{"compound": "tetragonal MnPdLaGe2", "space_group": "I-4m2", "system": "at 20 GPa", "method": "PBEsol", "cell volume per atom [Å³/atom]": 16.3}
{"compound": "orthorhombic AgYSrS2Se", "space_group": "Cmcm", "method": "r2SCAN", "cell volume per atom [Å³/atom]": 24.4}
{"compound": "MoPt2-type VPt2", "space_group": "Immm", "system": "-1.5% biaxial strain in the (010) plane", "experiment": "unstrained VPt2 (Immm): volume = 14.39 Å³/atom (diffraction)", "method": "PET-OMAD-S (machine-learned potential)", "cell volume per atom [Å³/atom]": 14.0}
{"compound": "orthorhombic Mo4W3Ta", "space_group": "Pmmm", "system": "(100) biaxial strain, ε = +0.75%", "method": "EAM (force field)", "cell volume per atom [Å³/atom]": 16.2}
{"compound": "orthorhombic VTaAsP", "space_group": "Imm2", "method": "rSCAN", "cell volume per atom [Å³/atom]": 15.3}
{"compound": "BaSr5Zr6O18", "space_group": "P-6m2", "method": "PBEsol", "cell volume per atom [Å³/atom]": 14.7}
{"compound": "orthorhombic VCa2O3", "space_group": "Immm", "method": "r2SCAN", "cell volume per atom [Å³/atom]": 12.3}
{"compound": "Cd3SSe2", "space_group": "I-4m2", "method": "Stillinger-Weber (force field)", "cell volume per atom [Å³/atom]": 26.7}
{"compound": "cubic AgBC4N4", "space_group": "P-43m", "system": "-3% [001] uniaxial strain", "method": "PBEsol", "cell volume per atom [Å³/atom]": 18.4}
{"compound": "Cs2PbF2Cl2", "space_group": "I4/mmm", "method": "HSE06", "cell volume per atom [Å³/atom]": 30.7}
{"compound": "NaPS3", "space_group": "Immm", "method": "r2SCAN+SOC", "cell volume per atom [Å³/atom]": 24.8}
{"compound": "orthorhombic Sb2Se3", "experiment": "volume = 26.92 Å³/atom (diffraction)", "method": "optB88-vdW", "cell volume per atom [Å³/atom]": 28.2}